Calculated properties

| Compound | Symmetry | Case | expt. | Theory | Remark | Result |
|---|---|---|---|---|---|---|
| NaBi(101) slab | P4/mmm, tetragonal | 11.3 Å slab | - | PBE | - | work function 3.5 eV |
| ordered Na0.5Li0.5CuO2 | P-1, triclinic | - | - | LDA+U | doubtful: it relaxed to a cell whose proportions differ from the given one's by over 8% | mean electron mass 1.00 electron masses |
| Al4GeO8 | C2/m, monoclinic | - | - | PBE | - | energy of formation -2.7 eV per atom |
| wurtzite Si0.5Ge0.5 | P63mc, hexagonal | - | - | optB88-vdW | doubtful: it includes the strain energy of another functional's geometry | energy of formation 0.1 eV per atom |
| zinc-blende ZnS | F-43m | - | volume = 19.78 Å³/atom (diffraction) | PBEsol | - | volume 19 Å³ per atom |
| Si3Ge2Sn | P3m1, trigonal | - | - | PET-OMAD-S (machine-learned potential) | - | lowest optical phonon at the zone centre (negative if imaginary) 46.04 cm⁻¹ |
| boron nitride | Fmm2, orthorhombic | neutral V_N, cell size N_atoms = 24 | undoped BN (h-BN, P63/mmc): band gap = 5.9 eV (approximate) | HSE06 | doubtful: the moment doesn't fit the electron count, so bands are partly filled on this k-mesh | calculated widest gap near the Fermi level 3.025 eV; calculated gap between filled and empty levels 0.000 eV; net spin moment of the cell 0.750 μB; largest spin moment on one atom 0.075 μB |
| TlSe-type TlInS2 | I4/mcm | (100) surface, 7.7 Å film | - | PET-OMAD-S (machine-learned potential) | - | surface energy 0.2 J/m² |
| rutile tin dioxide | - | - | band gap = 3.6 eV (300 K, optical) | HSE06 | - | calculated widest gap near the Fermi level 2.350 eV; calculated gap between filled and empty levels 2.350 eV |
| 1T-titanium diselenide | - | 2D sheet, 1L | - | PBE | - | work function 5.3 eV |
| zinc | - | (0001) slab, t ≈ 7 Å, outermost Zn atoms replaced with Hg | - | MS2 | - | calculated band gap 0.0 eV |
| Ta2NbC3 | P-3m1, trigonal | - | - | PET-OMat-S (machine-learned potential) | - | volume 11 Å³ per atom |